Formula; Symmetry; Functional; Largest share of its atoms other than O and H that dissolve or leave as gas at pH 7 from −0.7 to 0.7 V [%]; Volume of the solids with oxygen that it turns into where it is least stable at pH 7 from −0.7 to 0.7 V, over its own; Largest driving force to decompose in water at pH 7 from −0.7 to 0.7 V [eV per atom]
YCuOSe; R-3m; a Pourbaix diagram (r²SCAN+rVV10, with tabulated energies of ions and oxides); 67; 0.3; 0.41
Bi2Th3O7Se2; R-3m; a Pourbaix diagram (r²SCAN+rVV10, with tabulated energies of ions and oxides); 29; 0.5; 0.36